[HSE] trigonal SnMg2S3 (P3m1, no. 156): calculated bandgap energy = 1.63 eV
[rVV10] tetragonal Ta2Se (P4/nmm, no. 129): DOS near E_F (about ±0.2 eV) = 0.718 states/eV per atom
[MACE-MPA-0 (machine-learned potential)] Ta2Re7 (P-3m1): mean atomic volume = 15.5 Å3/atom
[r²SCAN] cubic Ti3Sb (Pm-3n, no. 223), (001) biaxial strain, ε_∥ = -2.4%, ε_⊥ = 0: calculated bandgap energy = 0.00 eV; vs experiment: unstrained Ti3Sb (Pm-3n): band gap = 0 eV (a metal, no gap)